| Compound | Space group | System | Theory | Remark | Result | observed |
|---|---|---|---|---|---|---|
| MoSnS3Se | C2/m | - | r²SCAN | - | DOS near EF (about ±0.4 eV) 0.486 states/eV per atom | - |
| SnHfO3 | R3m | -4.5% (0001) biaxial strain | LDA | - | calculated direct band gap 2.619 eV | - |
| InSnSb | P6_3mc | +2.4% [0001] uniaxial strain | r2SCAN+D3(BJ) | - | atomic volume 29 Å3/atom | - |
| Sr4TeS3 | Pm-3m | - | DD-PBE0 | - | calculated band-gap energy 3.4 eV | - |
| RhAl4 | R-3m | - | HSE | - | formation energy -0.4 eV per atom | - |
| Zr5Zn | P4/mmm | - | PET-MAD-S 1.6 (machine-learned potential) | - | lowest q = 0 optical phonon frequency ν_opt (minus sign if imaginary) 75.57 cm⁻¹ | - |
| stannite Cu2CdGeTe4 | - | - | r2SCAN+D3(BJ)-ATM | - | atomic volume 28 Å3/atom | - |
| Cs2Li4Br5Cl | I-42m | external pressure of 1 GPa | PET-OMat-S+D3(BJ) (machine-learned potential) | - | atomic volume 27 Å3/atom | - |
| α-cristobalite silicon(IV) oxide | P4_12_12 | - | GGA-PBEsol | - | atomic volume 15 Å3/atom | volume = 14.27 Å³/atom (diffraction) |
| NiAu8 | I4/mmm | - | GGA-PBEsol | - | lowest q = 0 optical phonon frequency ν_opt (minus sign if imaginary) 62.56 cm⁻¹ | - |
| Si3CGe2 | I-4m2 | -2.4% [110] uniaxial strain | GFN1-xTB (tight binding) | without LO-TO splitting | highest phonon wavenumber at q = 0 (without LO–TO splitting) 465 cm⁻¹ | - |
| TiMoCN | I-4m2 | - | GGA-PBEsol | - | bulk elastic modulus 327 GPa | - |
| TaWRu4Pt2 | I4/mmm | - | GGA-PBEsol | without LO-TO splitting | highest phonon wavenumber at q = 0 (without LO–TO splitting) 255 cm⁻¹ | - |
| OsGaTl | I4mm | - | GGA-PBEsol | - | formation energy 0.5 eV per atom | - |
| TlMgAlCl6 | P312 | - | GGA-PBEsol | - | c33 25.14 GPa; c44 9.00 GPa; polycrystalline Poisson's ratio ν (Hill average) 0.314; polycrystalline P-wave velocity 3.365 km s⁻¹; polycrystalline shear wave velocity 1.752 km s⁻¹; Debye temperature (elastic) 195.3 K | - |
| Cd3ZnTe3S | Pmm2 | +1% [001] uniaxial strain | PET-OMat-S (machine-learned potential) | - | atomic volume 32 Å3/atom | - |
| MgPb2SnSe4 | C2/m | external pressure of 1 GPa | GLLB-SC | - | calculated band-gap energy 0.8 eV | - |
| TiAu2 | I4/mmm | +1.2% (100) biaxial strain | LDA | - | DOS near EF (about ±0.2 eV) 0.729 states/eV per atom; average Fermi velocity 1.933 10⁵ m/s; electron spin polarization in an energy window around EF 18.32 %; largest local spin magnetic moment μ_spin 0.258 μ_B | - |
| YTi2Rh3 | P4/mmm | in the YHf2Rh3 lattice | r²SCAN | without LO-TO splitting | highest phonon wavenumber at q = 0 (without LO–TO splitting) 253 cm⁻¹ | - |
| ScLaYAg | P4mm | - | r²SCAN | doubtful: it relaxed to a cell whose proportions differ from the given one's by over 8% | formation energy -0.1 eV per atom | - |
| B2 MnZn | Pm-3m | - | r²SCAN | - | atomic volume 14 Å3/atom | volume = 14.47 Å³/atom (diffraction) |
| NbWSi | Pnma | - | r2SCAN+SOC | - | atomic volume 16 Å3/atom | - |
| In2SnPb | I-4m2 | -1% [010] uniaxial strain | r2SCAN+rVV10 | doubtful | average Fermi velocity 10.13 10⁵ m/s | - |
| Au2Se | P-3m1 | - | HSE | without LO-TO splitting | highest phonon wavenumber at q = 0 (without LO–TO splitting) 130 cm⁻¹ | - |